Simulation summary

* MgSc4Si2 (Ibam): r2SCAN formation enthalpy -0.60 eV/atom
* WFrCl7 (P-1): r2SCAN volume 34.2 Å3/atom
* AlBeBO4 (Pnma): r2SCAN volumetric mass density 3.58 g/cm^3, energy relative to competing phases 110 meV per atom, atomization energy per atom 6.42 eV/atom
* TiVF6 (Fm-3m): r2SCAN volume 14.8 Å3/atom
* MgHfPt2Sb2 (Pmn21): r2SCAN+rVV10 formation enthalpy -0.63 eV/atom
* Nb2RuSr2KO9(100) surface (P2/m): PBEsol surface energy 1.04 J m-2
* Mo6CuTe8 (P-1), no spin: r2SCAN volume 24.7 Å3/atom
* Sr2Ga3Si4 (P-3m1): r2SCAN volumetric mass density 3.75 g/cm^3, energy relative to competing phases 110 meV per atom, atomization energy per atom 3.72 eV/atom, density of states at the Fermi energy 0.25 per eV per atom
* Sn2BiNaTe4 (P4/mmm): r2SCAN+rVV10 volume 31.3 Å3/atom
* Li7PS2 (R-3): r2SCAN volume 21.9 Å3/atom
* AlFeCo2(102) surface (P4/mmm): r2SCAN surface energy 2.48 J m-2
* Bi2MnSnS6 (C2/m): r2SCAN maximum local moment m_max 4.35 Bohr magnetons, magnetisation μ0M 0.00 T, min(E_non-FM) − EFM -12 meV per magnetic atom
* Nb4ZnSi7 (C2): r2SCAN magnetic moment per atom 0.00 μ_B/atom
* NiAs-type MgTe (P63/mmc): r2SCAN+rVV10 calculated smallest direct band-gap energy Eg,dir 2.78 eV; vs experiment: MgTe (F-43m): band gap 3.5 eV (quoted in the Experimental column of Table 1)
* Sr7Tc8O24 (P-4m2): r2SCAN maximum local moment m_max 1.27 Bohr magnetons, magnetisation μ0M 0.00 T, absolute spin polarisation at the Fermi level 0.00 %, min(E_non-FM) − EFM -332 meV per magnetic atom
* ReGaI6 (P-1): r2SCAN+rVV10 volume 40.2 Å3/atom
* WSeF2 (Cmcm): r2SCAN+U+rVV10 volumetric mass density 6.53 g/cm^3, energy relative to competing phases 186 meV per atom
* Al6Co5Mn (Cmmm): r2SCAN volumetric mass density 6.03 g/cm^3, energy relative to competing phases 33 meV per atom, atomization energy per atom 4.50 eV/atom, density of states at the Fermi energy 0.24 per eV per atom
* TaCuBa2O6 (Fm-3m): r2SCAN+U magnetic moment per atom 0.00 μ_B/atom
* Al2MnMo2B2 (Cmmm): r2SCAN bulk modulus B 190 GPa
* Ni3ZnO4 (Pm-3m): HSE06 formation enthalpy -1.46 eV/atom
* Bi (bismuth) (P6/mmm): r2SCAN+rVV10 magnetic moment per atom 0.00 μ_B/atom
* Li2SnV2O6 (Pnma): r2SCAN+U calculated smallest direct band-gap energy Eg,dir 1.45 eV
* TiPd3S4 (Pm-3n): PBEsol volume 17.1 Å3/atom